First-principles data

Pb2OF2 in C2/m, on the lattice of Sn2OF2 | HSE06@PBE | calculated band gap 3.57 eV
AlCrB<sub>3</sub> in Cm, biaxially strained by -2% in the (001) plane | DFT-PBE | calculated band gap 0.00 eV
tetragonal CrB, uniaxially strained by -0.5% along [100] | rev-vdW-DF2 | calculated band gap 0.00 eV [measured: unstrained CrB (orthorhombic, Bf type, Cmcm): band gap = 0 eV (metallic, no gap)]
CdMnO<sub>2</sub> in P4/mmm | RPBE (remark: not the ground state) | calculated band gap 0.00 eV
Pb3V2O7 in I4/mmm | HSE03 | calculated band gap 0.00 eV
MoW<sub>2</sub>Si<sub>6</sub> in C222 | DFT-r2SCAN | calculated band gap 0.00 eV
W<sub>2</sub>Se<sub>3</sub>Te in P3m1 | GW (G0W0@LDA) (remark: doubtful) | calculated band gap 1.03 eV
NbTa<sub>3</sub>O<sub>10</sub> in Pm | DFT-PBE | calculated band gap 1.78 eV
CdPd<sub>2</sub>Ti in P4/mmm | DFT-PBE | calculated band gap 0.00 eV
Hf<sub>5</sub>CN<sub>4</sub> in R-3m, -3.6% (0001) biaxial strain, out-of-plane dimension fixed | WC | calculated band gap 0.00 eV
AlIn<sub>2</sub>As<sub>2</sub>Sb in Imm2, uniaxially strained by -1% along [001] | GW (G0W0@PBE) | calculated band gap 0.79 eV
In<sub>3</sub>Se<sub>2</sub>S in Cm, biaxially strained by +2% in the (100) plane | PBE0@PBE | calculated band gap 1.51 eV
Cl in Fmmm, at 2 gigapascals | PBE+D3(BJ) | calculated band gap 0.00 eV
AlLuO<sub>3</sub> in Cm | DFT-PBE | calculated band gap 4.02 eV
CrAg<sub>2</sub>O<sub>4</sub> in Cmcm | DFT (LDA) | calculated band gap 0.98 eV [measured: CrAg2O4 (Pnma): band gap = 1.75 eV (powder)]
CdSn<sub>5</sub>O<sub>6</sub> in Pm, lattice fixed to that of Sn<sub>5</sub>ZnO<sub>6</sub> | PBE+D3(BJ) | calculated band gap 0.00 eV